| Crystal | Space group | Theory | Remark | V/N [Å³/atom] | lab value |
|---|---|---|---|---|---|
| MgPtNiIn | F4̄3m, no. 216 | DFT-PBEsol | - | 15.5 | - |
| BiO₂ | C2/c, no. 15 | BEEF-vdW | - | 15.2 | volume = 13.98 Å³/atom (diffraction) |
| Co₃Au₃Sn₂ | P4̄m2, no. 115 | DFT-r2SCAN | doubtful | 16.5 | - |
| Li8Ag | I4/mmm | PET-OMat-S (machine-learned potential) | - | 18.5 | - |
| V₂Co | I4/mcm, no. 140 | SG4 | - | 12.2 | - |
| Mg₂Ge₂NSb₃ | C2, no. 5 | DFT-HSE06 | - | 24.5 | - |
| Ca₂OSe | P4/nmm, no. 129 | DFT-r2SCAN | - | 20.8 | - |
| ordered Rb₀.₅Na₀.₅PbP | P3m1, no. 156 | DFT-r2SCAN | - | 30.2 | - |
| LiAu₄Sn | F4̄3m, no. 216 | DFT-PBEsol | - | 19.2 | - |
| Rb3KIn4As4H4 | R3m | DFT-PBEsol | - | 25.3 | - |
| Ni₂Cu₂Zn | R3̄m, no. 166 | DFT-r2SCAN | - | 11.4 | - |
| Rh₁₀HfGe₅ | Pm, no. 6 | DFT-r2SCAN | - | 14.3 | - |